With DFT-r2SCAN, we obtain for BiPbO2Cl (P4/mmm) an electronic permittivity of 5.34, a lowest optical vibration at Γ of 24 cm⁻¹, a highest vibration at Γ, with the longitudinal shift of 506 cm⁻¹ and a mean frequency of the polar vibrations of 99 cm⁻¹.
Experimentally, BiB3O6 (C2) has an electronic permittivity of 2.9 (monoclinic, single crystal, along b, 300 K, polarized IR reflectivity). Calculations on α-BiB3O6 (C2) with DFT-HSE06 yield an electronic permittivity of 3.08, a lowest optical vibration at Γ of 124 cm⁻¹ and a highest vibration at Γ, with the longitudinal shift of 1553 cm⁻¹.
Measurements on Al2O3 (R-3c) find an electronic permittivity of 3.1 (single crystal, 300 K). Calculations on Al2O3 (Pbcn) with DFT-r2SCAN yield an electronic permittivity of 3.18, a lowest optical vibration at Γ of 214 cm⁻¹, a highest vibration at Γ, with the longitudinal shift of 901 cm⁻¹ and a mean frequency of the polar vibrations of 413 cm⁻¹.
Calculations on HgK2O2 (I4/mmm) with DFT-r2SCAN yield an electronic permittivity of 2.98, a lowest optical vibration at Γ of 81 cm⁻¹ and a highest vibration at Γ, with the longitudinal shift of 696 cm⁻¹.